Simulation summary

Calculations on Hf2SnS4Te2 (P3m1) with revTPSS yield a density of states N(E) averaged over approximately EF ± 0.2 eV of 0.230 states/eV per atom.
With evGW0@PBEsol, we obtain for Rb2MgIBr3 (Immm) a computed Eg (direct) of 6.088 eV.
Calculations on Hg3Zn4Te7 (R3m) (R3m-ordered, unlike-pair fraction 29%) with PET-OMat-S (machine-learned potential) yield a V/N of 33 Å³/atom.
With PBEsol, we obtain for B2 ruthenium aluminide (Pm-3m) ((110) plane strained biaxially by +0.8%) a density of states N(E) averaged over approximately EF ± 0.2 eV of 0.785 states/eV per atom, an average band velocity magnitude at EF of 5.613 10⁵ m/s, a strain energy Es of 2.236 meV per atom and a ⟨σ∥⟩ (tension positive) of 3.318 GPa.
With Stillinger-Weber (force field), we obtain for ordered Cd0.125Hg0.375Zn0.5Se (P3m1) (+1.6% (10-10) biaxial strain, out-of-plane dimension fixed) a strain energy Es of 5.246 meV per atom and a ⟨σ∥⟩ (tension positive) of 2.048 GPa.
Calculations on MnGaAl3 (Imma) ((001) plane strained biaxially by -0.75%) with PET-OMat-S (machine-learned potential) yield a V/N of 15 Å³/atom.
Calculations on FeIrZn4 (C2/m) with PBEsol+DMFT yield a long-time d-shell moment in the paramagnet (maximum over sites) of 2.193 Bohr magnetons and a maximum instantaneous local moment of a d shell of 2.457 Bohr magnetons.
Calculations on Hf2MnNi2 (Immm) with LDA (remark: doubtful: it includes the strain energy of another functional's geometry) yield a formation enthalpy of -0.3 eV per atom.
With LDA, we obtain for MnTe2 (R-3m) a magnetic moment of 1.0 μ_B/atom.
With r²SCAN, we obtain for Sc3Ti3FeBiSb (P-62c) a V/N of 21 Å³/atom.
With HSE06, we obtain for ordered Zn0.5Hg0.5GeP1.5As0.5 (P1) a computed Eg (direct) of 1.371 eV.
Calculations on CrRu2Rh6 (C2/m) ((001) plane strained biaxially by -1.2%) with HSEsol yield a computed electronic band gap of 0.0 eV.
Calculations on wolframite-type magnesium tungstate with PBE0@PBE yield a computed Eg (direct) of 5.921 eV. As measured, it has an optical gap of 4.17 eV (at an unstated temperature, by ultraviolet–visible spectroscopy, on a sample made by solid-state reaction).
Calculations on SrPb4O5 (C2/m) with PBEsol yield an average nearest-neighbor distance at the 6-coordinate Pb site of 2.608 Å.
With MACE-MPA-0 (machine-learned potential), we obtain for Zr4MoGa (P4/mcc) (remark: without LO-TO splitting) a highest-frequency Γ mode without LO–TO splitting of 147 cm-1.
Calculations on CaCdOS (P63mc) with r²SCAN yield an electron band mass of 0.29 m0.
With PET-OMat-S (machine-learned potential), we obtain for MnRh2Al4 (R-3m) a formation enthalpy of -0.7 eV per atom.
Calculations on RuCo2CuAl4 (R-3m) with PBEsol yield a reflectivity at 589 nm of 49.02 %, a real refractive index (589 nm) of 2.182, an optical constant k at λ = 589 nm of 2.645, a real refractive index (193 nm) of 1.900 and an optical constant k at λ = 193 nm of 2.312.
With rev-vdW-DF2, we obtain for Sb8S9 (R-3m) a formation enthalpy of -0.3 eV per atom.
With PBEsol, we obtain for niobium diarsenide (C2/m) (starting from the C2/m structure) a bulk modulus of 139 GPa.
Calculations on Mn2PtPdNi4 (Pmm2) with MACE-MPA-0 (machine-learned potential) (remark: without LO-TO splitting) yield a highest-frequency Γ mode without LO–TO splitting of 244 cm-1.
With PET-OMat-S (machine-learned potential), we obtain for Nb2MoIrO8 (Imm2) (remark: without LO-TO splitting) a highest-frequency Γ mode without LO–TO splitting of 777 cm-1.
Calculations on HfZr5C3N3 (Cm) with LAK yield a density of states N(E) averaged over approximately EF ± 0.4 eV of 0.266 states/eV per atom.
Calculations on Y2Mn2Ga2B (C2/m) (-1% biaxial strain in the (100) plane) with r²SCAN yield a density of states N(E) averaged over approximately EF ± 0.2 eV of 0.561 states/eV per atom, a strain energy Es of 2.232 meV per atom and a ⟨σ∥⟩ (tension positive) of -2.197 GPa.